Simulation summary

| compound | space group | system | experimental value | theory | remark | result |
|---|---|---|---|---|---|---|
| C54 TiSi2 | Fddd | at 12 GPa | TiSi2 (Fddd): longitudinal speed of sound 8.63 km/s (at room temperature, from the elastic constants, on a single crystal); TiSi2 (Fddd) at ambient pressure: shear modulus 116.9 GPa (single crystal, Hill average of Nakamura's measured elastic constants), Poisson's ratio 0.24, transverse speed of sound 5.345 km/s (single crystal, Hill average of Nakamura's measured single-crystal elastic constants); TiSi2 (orthorhombic, Fddd) at ambient pressure: Young's modulus 270 GPa | PBEsol | - | density of states within about 0.2 eV of the Fermi level 0.347 states/eV per atom; shear modulus (Hill average) 140.1 GPa; Young's modulus (Hill average) 341.4 GPa; Poisson's ratio (Hill average) 0.219; longitudinal speed of sound in a polycrystal 9.330 km/s; transverse speed of sound in a polycrystal 5.596 km/s |
| BP | P-6m2, no. 187 | - | BP (F-43m): volume 11.68 Å³/atom (diffraction) | r2SCAN | - | volume 10.4 Å³/atom |
| AlCoRhHf | P4mm, no. 99 | - | - | PBE | - | formation energy -0.71 eV/atom |
| wurtzite AlN | P63mc, no. 186 | under 20 GPa pressure | AlN (P63mc) at ambient pressure: thermal conductivity 260 W/(m K) (substrate ceramic), thermal conductivity 170 W/(m K) (packaging ceramic) | PBEsol | - | lowest optical phonon at the zone centre (negative if imaginary) 234.6 cm⁻¹; mean lattice thermal conductivity at 300 K 454.4 W/(m K); lattice thermal conductivity across the c axis at 300 K 454.2 W/(m K); lattice thermal conductivity along the c axis at 300 K 454.8 W/(m K); mean lattice thermal conductivity at 300 K with a single isotope of each element 455.3 W/(m K) |
| antifluorite Na2Se | Fm-3m | +2% biaxial strain in the (001) plane | unstrained Na2Se (Fm-3m): volume 26.31 Å³/atom (diffraction) | PBE+D3(BJ) | - | volume 26.3 Å³/atom |
| MoTaC2 | P-3m1 | - | - | LDA | - | volume 10.7 Å³/atom |
| NiHfSi | F-43m, no. 216 | - | - | LDA | - | mean electron effective mass 0.59 m_e |
| NiAs-type RhTe | - | - | - | RPBE | - | theoretical band gap 0.00 eV |
| Mo3HfN4 | P-6m2, no. 187 | - | - | PBEsol | - | bulk modulus 336 GPa |
| α-Sn | - | (111)-plane biaxial strain: -1.2% | unstrained Sn (Fd-3m): volume 34.19 Å³/atom (diffraction) | r2SCAN+rVV10 | - | volume 34.3 Å³/atom |
| Zn2CaP2 | P-3m1, no. 164 | - | - | PBEsol | - | theoretical band gap 0.72 eV |
| Pt2Si | I4/mmm | - | volume 15.49 Å³/atom (diffraction) | PBE | - | volume 15.9 Å³/atom |
| Si2N2O | Cmc21, no. 36 | +2% [010] uniaxial strain | - | PBEsol | without LO-TO splitting | highest zone-center phonon frequency 1064 cm-1 |
| CuAl | Pmma, no. 51 | - | CuAl (η, C2/m): density 5.31 g/cm³ | PBEsol | - | lattice constant a 4.303 Å; lattice constant b 2.702 Å; lattice constant c 4.458 Å; density 5.800 g/cm³; mean distance to the nearest neighbour 2.560 Å |
| Au | Fm-3m, no. 225 | - | resistivity 2.3 μΩ cm (bonding wire) | r2SCAN | - | phonon-limited resistivity at 300 K 2.9 μΩ cm |
| Cu2CoMo | P4mm, no. 99 | - | - | PBEsol | - | lowest optical phonon at the zone centre (negative if imaginary) 144.5 cm⁻¹; resistivity from phonons at 300 K (in the basal plane) 17.69 μΩ cm; resistivity from phonons at 300 K (along c) 31.44 μΩ cm; electron-phonon coupling constant λ 0.376; electrons' mean free path at 300 K 6.224 nm |
| rocksalt LiCl | - | - | shear modulus 19.3 GPa, Young's modulus 47.97 GPa (NaCl structure, polycrystal, 298 K, Voigt-Reuss-Hill average of single-crystal constants, from single-crystal elastic constants), C11 49.4 GPa (300 K), C12 23.1 GPa (single crystal, 300 K), C44 24.95 GPa (B1, single crystal, 298 K, adiabatic), Poisson's ratio 0.217 (rock salt, 300 K, Hill average of single-crystal constants, ultrasonic pulse) | PET-OMAD-S (machine-learned potential) | - | shear modulus (Hill average) 23.37 GPa; Young's modulus (Hill average) 57.05 GPa; elastic constant C11 62.24 GPa; elastic constant C12 19.94 GPa; elastic constant C44 24.98 GPa; Poisson's ratio (Hill average) 0.221 |
| rock-salt HfN | Fm-3m | +3% uniaxial strain along [001] | HfN (Fm-3m): plasma energy 8.09 eV (film, 295 K, Drude-Lorentz fit to published optical spectra), plasma energy 7.3 eV (film, 295 K, Drude-Lorentz fit to published optical spectra), plasma energy 8.01 eV (film, 295 K, Drude-Lorentz fit to published optical spectra) | r2SCAN | - | density of states within about 0.2 eV of the Fermi level 0.305 states/eV per atom; mean Fermi velocity 10.73 10⁵ m/s; Drude plasma energy (mean over directions) 9.187 eV; Drude plasma energy (in the basal plane) 9.310 eV; Drude plasma energy (along c) 8.934 eV; resistivity times mean free path, ρλ (mean over directions) 6.691 10⁻¹⁶ Ω m² |
| B2 MgAg | Pm-3m | +3% biaxial strain in the (001) plane | - | r2SCAN | - | resistivity times mean free path, ρλ (in the basal plane) 9.323 10⁻¹⁶ Ω m²; resistivity times mean free path, ρλ (along c) 9.302 10⁻¹⁶ Ω m²; energy relative to the unstrained cell 7.698 meV/atom |
| YAl2 | Fd-3m | - | - | PBEsol | - | volume 19.8 Å³/atom |
| Al2Ta3HfC2 | P3m1, no. 156 | constrained to the HfZr3Al2C2 lattice | - | PBEsol | - | theoretical band gap 0.00 eV |
| Cu3Au-type SnPd3 | - | - | volume 15.61 Å³/atom (diffraction) | PET-OMAD-S (machine-learned potential) | - | volume 15.7 Å³/atom |
| AlB2-type YB2 | P6/mmm | -1% uniaxial strain along [11-20] | - | LDA | - | density of states within about 0.2 eV of the Fermi level 0.346 states/eV per atom; mean Fermi velocity 5.809 10⁵ m/s; energy relative to the unstrained cell 1.369 meV/atom; uniaxial stress, positive in tension -3.777 GPa |
| HgCdSSe | P3m1, no. 156 | - | - | PET-OMAD-S (machine-learned potential) | without LO-TO splitting | highest zone-center phonon frequency 255 cm-1 |
| cubic CaF2 | - | uniaxial [001] strain of +1.5%, laterally clamped | - | PBE+D3 | - | energy relative to the unstrained cell 1.468 meV/atom; uniaxial stress, positive in tension 2.238 GPa |
| hexagonal TiB2 | - | - | formation enthalpy -323.9 kJ/mol | r2SCAN | - | formation energy -1.12 eV/atom |
| LuH2 | Fm-3m, no. 225 | constrained to the LaH2 lattice | - | PBEsol | - | mean distance to the nearest neighbour 2.421 Å; mean distance from the Lu site to its 8 nearest neighbours 2.421 Å |
| InBNAs | R3m | - | - | r2SCAN | - | density 6.526 g/cm³; mean distance to the nearest neighbour 1.969 Å; lattice constant a 2.761 Å; lattice constant c 24.81 Å; mean distance from the B site to its 3 nearest neighbours 1.638 Å |
| Ru3LaB2 | P6/mmm, no. 191 | - | a = 5.605, c = 3.006 Å (diffraction) | PBEsol | - | lattice constant a 5.547 Å; lattice constant c 2.994 Å; density 9.653 g/cm³; mean distance to the nearest neighbour 2.326 Å; mean distance from La to its 20 nearest neighbours 3.151 Å |
| 2H-LiNbS2 | P63/mmc | -1.5% uniaxial strain along [0001] | - | GW (G0W0@PBE) | - | theoretical band gap 1.05 eV |
| AlB2-type NbB2 | P6/mmm, no. 191 | uniaxial [0001] strain of +1%, laterally clamped | - | MACE-MPA-0 (machine-learned potential) | - | lowest optical phonon at the zone centre (negative if imaginary) 347.0 cm⁻¹ |
| GaAl2N3 | I4/mmm | +3% uniaxial strain along [100] | - | PBE | - | mean electron effective mass 0.35 m_e |